First-principles data

PBE+D3 run on monoclinic lead germanide PbGe5 (C2/m, #12) finished: calculated bandgap energy = 0.0 eV
DFT (PBEsol) run on rock-salt lead telluride(001) surface, 16.1 Å thick finished: calculated bandgap energy = 0.7 eV [expt.: bulk PbTe (rock salt, Fm-3m): band gap = 0.31 eV (300 K)]
DFT-LDA run on tetragonal ordered Ba0.5Sr0.5F2 (P4/mmm, #123) finished: V/N = 17 Å3/atom
DFT (PBEsol) run on cubic diamond (carbon), Si_C, 1 in every 32 substituted (remark: doubtful) finished: energy of substitution = 3.8 eV
r2SCAN meta-GGA run on orthorhombic CdZnSiS4 (Imma, #74) finished: electron band mass = 0.52 m_e
optB88-vdW run on orthorhombic Ge5Si(010) surface (Imm2, #44), H-terminated 6.1 Å slab (remark: doubtful: it includes the strain energy of another functional's geometry) finished: surface energy referenced to the bulk and molecular H2 = 0.364 J m-2
HSE06 hybrid DFT run on PbSb2O6-type strontium metaantimonate(11-20) surface (P-31m, #162), 10.7 Å thick finished: E_vac − E_VBM = 8.4 eV
MACE-MPA-0 (machine-learned potential) run on rhombohedral ordered Si0.5Ge0.125Sn0.375 (R3m, #160) finished: elastic stiffness coefficient c44 = 24.87 GPa, Poisson's ratio from the Hill-averaged bulk and shear moduli = 0.326, empirical Vickers hardness estimate = 4.106 GPa
DFT-LDA run on tetragonal LaSbTe (P4/nmm, #129) (remark: doubtful: it includes the strain energy of another functional's geometry) finished: formation energy from the elements = -1.3 eV atom⁻¹
r2SCAN meta-GGA run on tetragonal manganese dioxide (P42nm, #102) finished: highest spin magnetic moment among all atomic sites = 2.405 Bohr magnetons [expt.: MnO2 (rutile, P42/mnm): ordered moment = 2.34 μB (for Mn, neutron scattering)]
rev-vdW-DF2 run on rhombohedral MnGeCl6 (R3, #146), isolated sheet, thickness 1 layer finished: magnetic moment = 0.6 Bohr magnetons per atom
DFT (PBEsol) run on tetragonal barium titanium manganese oxide Ba2TiMnO6 (P4/mmm, #123) (remark: not the ground state) finished: magnetic moment = 0.3 Bohr magnetons per atom
MACE-MPA-0 (machine-learned potential) run on monoclinic ordered Hf0.5Zr0.5O2 (P21, #4) finished: formation energy from the elements = -3.6 eV atom⁻¹
DFT (PBEsol) run on trigonal ordered In0.5Al0.5P(11-20) surface (P3m1, #156), 8.0 Å thick finished: conduction band minimum below the vacuum level = 3.9 eV
DFT (PBE) run on tetragonal Sr2CuO2Br2 (I4/mmm, #139) finished: V/N = 22 Å3/atom [expt.: volume = 19.50 Å³/atom (diffraction)]
DFT-LDA run on TiCu (P4/mmm), (110) surface, 5.6 Å film finished: average DOS within approximately ±0.2 eV of the Fermi level = 1.414 states/eV per atom
DFT (PBE) run on Fe, (110) film, about 8 Å thick, with Ni for the outermost Fe finished: mean distance to the closest neighbouring atom = 2.399 Å, vertical distance between the top and bottom atoms = 5.943 Å, separation between a replacement atom and the closest atom in the rest of the thin film = 2.399 Å
DFT (PBE) run on cubic iron hafnium manganese oxide Fe4HfMnO8 (F-43m, #216) (remark: not the ground state) finished: magnetic moment = 1.6 Bohr magnetons per atom
DFT (PBEsol) run on monoclinic W2Mo2Ge3Si5 (Pm, #6), neutral H_i, supercell size: 24 atoms finished: average DOS within approximately ±0.4 eV of the Fermi level = 0.183 states/eV per atom
RPBE run on hexagonal tantalum niobium nitride Ta2NbN3(10-10) surface (P-62m, #189), 17.7 Å thick finished: average DOS within approximately ±0.2 eV of the Fermi level = 0.297 states/eV per atom
SevenNet-0+D3(BJ) (machine-learned potential) run on tetragonal barium titanium tin oxide Ba2TiSnO6 (P4/mmm, #123) finished: formation energy from the elements = -2.8 eV atom⁻¹
HSE06 hybrid DFT run on rhombohedral ordered Hg0.5Zn0.5S (R3m, #160), neutral V_Hg, supercell size: 28 atoms (remark: doubtful: the moment doesn't fit the electron count, so bands are partly filled on this k-mesh) finished: calculated largest eigenvalue gap in the neighborhood of the Fermi level = 1.421 eV, calculated HOMO-LUMO energy gap ΔE_HL = 0.000 eV, total spin magnetic moment of the cell = 0.750 Bohr magnetons, highest spin magnetic moment among all atomic sites = 0.130 Bohr magnetons
PBE+D3(BJ) run on rhombohedral ScSbSeTe2 (R3m, #160), isolated sheet, number of layers: 2 (remark: doubtful) finished: electron work function = 5.6 eV
DFT (PBE) run on Bi3SbSe3Te3, Sn_Bi (site 1 of 3) in a sheet, 1 in every 6 substituted (remark: doubtful: it includes the strain energy of another functional's geometry) finished: energy of substitution = 0.2 eV